DFT results

- LaPdCu2 in R3m: r2SCAN meta-GGA (remark: without LO-TO splitting) highest optical phonon frequency at Γ 216 cm^-1
- ZnLiGe in F4̄3m: r2SCAN meta-GGA theoretical density 4.969 g/cm³, average nearest-neighbour interatomic distance 2.506 Å, unit cell dimension a 5.787 Å, avg. NN distance at the Li site (8 neighbors) 2.506 Å
- monoclinic aluminium niobate, (001) biaxial strain, ε = +1%: HSE06 hybrid DFT calculated Eg (direct) 5.371 eV
- Mg2CdZnTe4 in Pmm2: PET-OMAD-S (machine-learned potential) VRH shear modulus G 13.78 GPa, polycrystalline Young's modulus (Hill) 36.97 GPa, Poisson's ratio (Voigt–Reuss–Hill average) 0.342, longitudinal wave velocity of the polycrystalline aggregate 3.470 km s⁻¹, isotropic aggregate VS 1.702 km s⁻¹, Debye temperature from elastic wave velocities 178.9 K
- hexagonal La2O3 in P-3m1: DD-RSH-CAM calculated band gap 6.5 eV; vs expt.: band gap 6.0 eV (indirect, approximate)
- AuGeBi in P3m1: DFT-LDA calculated band gap 0.0 eV
- half-Heusler SnRhNb, -0.75% strain applied along the [111] axis: r2SCAN meta-GGA unit cell dimension a 6.162 Å, theoretical density 8.927 g/cm³, average nearest-neighbour interatomic distance 2.654 Å, shortest center-to-vertex distance in the Rh coordination polyhedron 2.650 Å, longest center-to-vertex distance in the Rh coordination polyhedron 2.675 Å, average strain perpendicular to the loading direction 0.235 %; vs expt.: unstrained SnRhNb (AgAsMg type, F-43m): density 9.06 g/cm³ (powder, X-ray density); unstrained SnRhNb (F-43m): a = 6.132 Å (diffraction)
- ZnCd₃Se₃Te in Cm, -0.75% strain applied along the [100] axis: MACE-MPA-0 (machine-learned potential) lowest Γ-point phonon frequency excluding acoustic modes (imaginary reported as negative) 32.66 cm^-1
- W₄TaHf in Cmmm: DFT (PBEsol) longitudinal wave velocity of the polycrystalline aggregate 4.677 km s⁻¹, isotropic aggregate VS 2.474 km s⁻¹, Debye temperature from elastic wave velocities 322.6 K
- iridium monoboride (IrB) in P6₃/mmc: DFT (PBEsol) E_f -0.2 eV/atom
- MgCdSTe in Pmm2, (100) biaxial strain, ε = -2.25%: HSE06 hybrid DFT calculated Eg (direct) 1.732 eV
- SrAu4Ag in F-43m: HSE06 hybrid DFT (remark: doubtful: it includes the strain energy of another functional's geometry) E_f -0.4 eV/atom
- Ta2Co3Ni in R-3m: mBEEF cell volume per atom 12 A^3/atom
- Zn₄CdSe₄Te in Imm2, at 1 GPa: HSE06 hybrid DFT cell volume per atom 25 A^3/atom
- GaZr₃ in Pm3̄n, with the lattice vectors of Ti₃Ga: HSE06 hybrid DFT calculated band gap 0.0 eV
- BaKSb in F4̄3m: SCAN calculated band gap 1.5 eV
- GaAl3N3P in Amm2, -0.5% uniaxial strain along [010]: r2SCAN meta-GGA unit cell dimension a 3.293 Å, unit-cell parameter b 6.665 Å, unit cell dimension c 9.263 Å, theoretical density 3.654 g/cm³, average nearest-neighbour interatomic distance 1.982 Å, shortest center-to-vertex distance in the P coordination polyhedron 2.172 Å
- InLaF₆ in Fm3̄m, (001) biaxial strain, ε = -1%: PET-MAD-S 1.6 (machine-learned potential) strain energy per atom 2.865 meV atom⁻¹, average of the two in-plane principal stresses (tension taken as positive) -2.154 GPa
- InSc₄N₂S in P6̄m2: PET-MAD-S 1.6 (machine-learned potential) (remark: without LO-TO splitting) highest optical phonon frequency at Γ 446 cm^-1
- barium monoaluminate (BaAl₂O₄) in P6₃22, +0.75% strain applied along the [11̄00] axis: BLYP calculated band gap 4.2 eV; vs expt.: BaAl2O4 (P63): optical gap 6.5 eV (roughly, at 10 K, by ultraviolet excitation spectroscopy, on a powder)
- barium silicide (BaSi₂) in P6₃/mmc: r2SCAN+SOC E_f -0.4 eV/atom; vs expt.: BaSi2 (Pnma): formation enthalpy -36.6 kcal/mol (298 K)
- CaBa₂Sb₂ in P3̄m1: DFT-LDA (remark: doubtful: the gap is so narrow that the bands may be inverted) electron effective mass 0.39 m_e
- SrCa2N2 in P-3m1: PBEsol on HSE06 bands+SOC spherically averaged electron mobility μn (300 K) 156.6 cm²/Vs, electron mobility in the ab plane at 300 K 142.2 cm²/Vs, c-axis electron mobility μn (300 K) 185.5 cm²/Vs
- ZnRhCa in Imma: HSE06 hybrid DFT calculated band gap 0.0 eV
- CrB-type nickel monoboride, -1.5% strain applied along the [010] axis: DFT (PBEsol) density of electronic states g(E) within roughly 0.2 eV on either side of the Fermi level 0.287 states/eV per atom, mean carrier speed at the Fermi energy 4.442 10⁵ m/s, strain energy per atom 2.151 meV atom⁻¹, uniaxial stress (+ tensile, − compressive) -6.005 GPa
- VZrSi in P4/nmm: DFT-LDA E_f -0.8 eV/atom
- CdMn₃Te₄ in P4̄3m: HSE06 hybrid DFT (remark: not the ground state) E_f -0.7 eV/atom
- Cs2KIrBr6 in Fm-3m: DFT (PBEsol) cell volume per atom 34 A^3/atom
- BiSbTe₂Cl₂ in Pm: optB88-vdW orientationally averaged effective hole mass (harmonic average) 0.652 m_e, VRH shear modulus G 14.17 GPa, polycrystalline Young's modulus (Hill) 35.89 GPa, Poisson's ratio (Voigt–Reuss–Hill average) 0.267
- CsRbMg2P2 in P4mm: HSE06 hybrid DFT calculated band gap 2.2 eV
- AlB₂N₃ in P3m1, at 2.5 GPa: DFT-LDA calculated Eg (direct) 4.011 eV
- KCsS₂ in Imm2: HSE06 hybrid DFT calculated Eg (direct) 2.990 eV